Benchmark for Hg6SnP4Cl6 (P213)

Volume: calculated: DFT (r2SCAN) 25.23 Å³/atom | expt.: 24.56 Å³/atom (diffraction)